Calculated properties

Within PET-OMat-S+D3(BJ) (machine-learned potential), C2N2O6S2 in C2/c, monoclinic (under 3 GPa) (remark: without LO-TO splitting) is found to have a highest optical phonon frequency at Γ of 1705 1/cm. Within HSE06, Bi2CdPb2 in I4/mmm, tetragonal (remark: doubtful: it relaxed to a cell whose proportions differ from the given one's by over 8%; without LO-TO splitting) is found to have a highest optical phonon frequency at Γ of 98 1/cm. PbHgSTe in R3m, rhombohedral was studied in SevenNet-0 (machine-learned potential) (remark: without LO-TO splitting), where its highest optical phonon frequency at Γ equals 193 1/cm. Mg3Hg3Se4Te2 in P3m1 was studied in PET-OMAD-S+D3(BJ) (machine-learned potential) (remark: without LO-TO splitting), where its highest optical phonon frequency at Γ equals 312 1/cm. CrNa3Br6 in P-31c, trigonal was studied in PBEsol (remark: without LO-TO splitting), where its highest optical phonon frequency at Γ equals 278 1/cm. Within vdW-DF2, LiO2Cl in Cmcm, orthorhombic (remark: without LO-TO splitting) is found to have a highest optical phonon frequency at Γ of 714 1/cm. C2N2Te3 in Pnma, orthorhombic was studied in LDA (remark: without LO-TO splitting), where its highest optical phonon frequency at Γ equals 2117 1/cm. Within MACE-MPA-0 (machine-learned potential), Co2Cu in P2/m (remark: without LO-TO splitting) is found to have a highest optical phonon frequency at Γ of 253 1/cm. Sn3MgS2Se2 in R-3m, rhombohedral was studied in SevenNet-l3i5 (machine-learned potential) (remark: without LO-TO splitting), where its highest optical phonon frequency at Γ equals 222 1/cm. Within PET-OMat-S (machine-learned potential), CoPtNi2 in P4/mmm (remark: without LO-TO splitting) is found to have a highest optical phonon frequency at Γ of 239 1/cm. AlLiS2 in I-42d, tetragonal was studied in PET-OMat-S (machine-learned potential) (remark: without LO-TO splitting), where its highest optical phonon frequency at Γ equals 426 1/cm. Measurements on CO2 (alpha-CO2 (cubic), Pa-3) find a highest zone-centre phonon of 2344 cm⁻¹ (film, 65 K, infrared transmission spectroscopy). CO2 in P42/mnm, tetragonal (under 3 GPa) was studied in SevenNet-0+D3(BJ) (machine-learned potential) (remark: without LO-TO splitting), where its highest optical phonon frequency at Γ equals 2329 1/cm. Cd2SrAs2 in P-3m1, trigonal (uniaxial strain ∥ [0001]: +0.8%) was studied in LDA (remark: without LO-TO splitting), where its highest optical phonon frequency at Γ equals 182 1/cm. Within PET-OMat-S (machine-learned potential), NiZnAs in Pmn21 (remark: without LO-TO splitting) is found to have a highest optical phonon frequency at Γ of 242 1/cm. Cd4HgS3Te2 in Cm was studied in MACE-MPA-0 (machine-learned potential) (remark: without LO-TO splitting), where its highest optical phonon frequency at Γ equals 252 1/cm. AuAg7 in C2/m, monoclinic was studied in GFN1-xTB (tight binding) (remark: without LO-TO splitting), where its highest optical phonon frequency at Γ equals 159 1/cm. FePd4Co4 in C2/m was studied in PBEsol (remark: without LO-TO splitting), where its highest optical phonon frequency at Γ equals 256 1/cm. Au3CuLa2Sb4 in P-4m2, tetragonal was studied in PET-MAD-S 1.6 (machine-learned potential) (remark: without LO-TO splitting), where its highest optical phonon frequency at Γ equals 192 1/cm. Within PET-OMAD-S (machine-learned potential), CdPd6Sb in P4/mmm, tetragonal (remark: without LO-TO splitting) is found to have a highest optical phonon frequency at Γ of 204 1/cm. C28H16S2 in P21/c, monoclinic was studied in HSE06+D3(BJ) (remark: without LO-TO splitting), where its highest optical phonon frequency at Γ equals 3285 1/cm. Ru2ZrN in P4/nmm, tetragonal was studied in HSE12s (remark: doubtful; without LO-TO splitting), where its highest optical phonon frequency at Γ equals 634 1/cm. Within PBEsol, CdZn5S5Se in P3m1 (remark: without LO-TO splitting) is found to have a highest optical phonon frequency at Γ of 343 1/cm. Cd3MgTeSe3 in R3m, rhombohedral was studied in PBEsol (remark: without LO-TO splitting), where its highest optical phonon frequency at Γ equals 270 1/cm. Al3Cu4Ta in P4/mmm, tetragonal was studied in HSE06 (remark: without LO-TO splitting), where its highest optical phonon frequency at Γ equals 298 1/cm.